Calculated properties

Crystal  Space group  Case  Functional  Calculated smallest direct gap [eV]  lab value
B2 rubidium iodide  -  -  PBEsol  3.686  RbI (Fm-3m): band gap = 6.37 eV
SnHfSr2O6  I4/m  -  r2SCAN  5.036  -
BiSbTe3  R3m  -  HSE06  0.372  -
ordered W0.5Mo0.5Te2  P-6m2  -  HSEsol  1.381  -
ordered Cd0.5Zn0.5O  P3m1  +3% biaxial strain in the (0001) plane  LAK  0.484  -
Zn2GeTe3  P3m1  -  HSE06@PBE  1.735  -
zinc-blende copper monobromide  -  +3% biaxial strain in the (001) plane  GW (G₀W₀@LDA)  1.327  unstrained CuBr (F-43m): band gap = 2.94 eV (298 K)
LaLuO3  P3m1  +2.4% biaxial strain in the (0001) plane, other dimensions held  PBE  4.166  LaLuO3 (Pnma): optical gap = 5.6 eV (at an unstated temperature, on a single crystal)